{"compound": "Sc2AlGaO6", "space_group": "R3", "method": "HSE06 hybrid DFT", "theoretical energy gap [eV]": 6.22}
{"compound": "GeO₄Sn", "space_group": "Cmmm", "system": "at the lattice parameters of GeTiO₄", "method": "GW (G0W0 from PBEsol)", "theoretical energy gap [eV]": 3.61}
{"compound": "hafnium germanate (HfGeO₄)", "space_group": "P4̄2₁m", "method": "r2SCAN meta-GGA", "average volume per atom [Å³ per atom]": 10.9, "experiment": "HfGeO4 (I41/a): volume 10.34 Å³/atom (diffraction)"}
{"compound": "Ga-Al compound GaAl", "space_group": "R3̄m", "system": "(0001) plane strained biaxially by -1%", "method": "PET-OMAD-S (machine-learned potential)", "remark": "without LO-TO splitting", "highest optical phonon frequency at Γ [1/cm]": 247}